With DFT (PBE), we obtain for CN<sub>2</sub>TaV<sub>2</sub> [Amm2] ((001) biaxial strain, ε = -0.8%) an average volume per atom of 9.5 Å3/atom.
With DFT (PBE), we obtain for HfZr3Se8 [P1] an average volume per atom of 24.0 Å3/atom.
With DFT (PBEsol), we obtain for HfN<sub>2</sub>Nb [P4/mmm] an average volume per atom of 11.0 Å3/atom.
Calculations on HSeY [P-6m2] with r2SCAN+rVV10 yield an average volume per atom of 16.5 Å3/atom.
With MACE-MPA-0+D3(BJ) (machine-learned potential), we obtain for In<sub>4</sub>SSe<sub>3</sub> [P3m1] an average volume per atom of 29.6 Å3/atom.
With DFT (PBEsol), we obtain for LuYTa2O8 [P2] an average volume per atom of 11.8 Å3/atom.
With PET-OMAD-S (machine-learned potential), we obtain for Sr3Ca3Au2ZnHg [Amm2] (-2.4% biaxial strain in the (001) plane) an average volume per atom of 29.3 Å3/atom.
Experimentally, BaTiO3 (P4mm) at ambient pressure has a volume of 12.81 Å³/atom (298 K, diffraction). With PET-OMAD-S (machine-learned potential), we obtain for tetragonal barium titanate [P4mm] (under an applied pressure of 4 GPa) an average volume per atom of 12.4 Å3/atom.
With PET-OMat-S (machine-learned potential), we obtain for AlTc<sub>2</sub> [I4/mmm] an average volume per atom of 14.1 Å3/atom.
Calculations on Sn5C7Si4 [P3m1] with DFT (PBEsol) yield an average volume per atom of 14.6 Å3/atom.
Calculations on Se<sub>2</sub>TeY<sub>2</sub> [I-4m2] (under an applied pressure of 4 GPa) with PET-MAD-S 1.6+D3(BJ) (machine-learned potential) yield an average volume per atom of 31.2 Å3/atom.
With PET-MAD-S 1.6 (machine-learned potential), we obtain for Al<sub>2</sub>AsGa<sub>2</sub>P<sub>2</sub>Sb [Cm] ((100) biaxial strain, ε = -0.5%) an average volume per atom of 22.9 Å3/atom.